{"formula": "OsF2I2", "sg": "Cmmm, #65", "xc": "vdW-DF2", "largest spin moment on one atom [μB]": 1.354}
{"formula": "CaNi2O3", "sg": "Pmmn, #59", "case": "fixed CaCu2O3 cell", "xc": "HSE06", "largest spin moment on one atom [μB]": 0.031}
{"formula": "InFeB2O6", "sg": "R-3", "case": "spins up-up-down", "xc": "PBEsol", "largest spin moment on one atom [μB]": 4.018, "energy relative to the parallel start [meV per Fe atom]": -38.88}
{"formula": "manganese silicon telluride", "sg": "P-31c, #163", "case": "at 6 gigapascals", "xc": "HSE06", "remark": "not the ground state", "largest spin moment on one atom [μB]": 4.050, "measured": "Mn3Si2Te6 (P-31c) at ambient pressure: ordered moment 4.2 μB (single crystal, for Mn, 4 K, single-crystal neutron diffraction)"}
{"formula": "MnSn2O2Cl2", "sg": "C2/m, #12", "case": "spiral order, spins rotating in 120° steps", "xc": "LDA", "largest spin moment on one atom [μB]": 4.373, "energy relative to the parallel start [meV per Mn atom]": -36.77}
{"formula": "β-nickel(II) pyrophosphate", "xc": "LDA", "largest spin moment on one atom [μB]": 1.605}
{"formula": "Na2AuCoO4", "sg": "Pm, #6", "case": "at 2 gigapascals", "xc": "HSE06", "largest spin moment on one atom [μB]": 1.779}
{"formula": "NpNi2Si2", "sg": "I4/mmm, #139", "case": "+1.5% biaxial strain parallel to (110)", "xc": "PBEsol", "remark": "doubtful: the result may have an error that comes from the set-up or the analysis", "largest spin moment on one atom [μB]": 3.246}
{"formula": "CaTiF5", "sg": "C2/m, #12", "case": "fixed CaCrF5 cell", "xc": "r²SCAN", "largest spin moment on one atom [μB]": 0.882}
{"formula": "La2FeAlS6", "sg": "Fm-3m", "xc": "PBEsol", "remark": "doubtful", "largest spin moment on one atom [μB]": 1.692}
{"formula": "Fe7InN2", "sg": "Fm-3m, #225", "case": "+0.75% biaxial strain parallel to (001)", "xc": "HISS", "largest spin moment on one atom [μB]": 3.081}
{"formula": "Na3CrH6", "sg": "C2/m, #12", "xc": "TM", "largest spin moment on one atom [μB]": 2.867}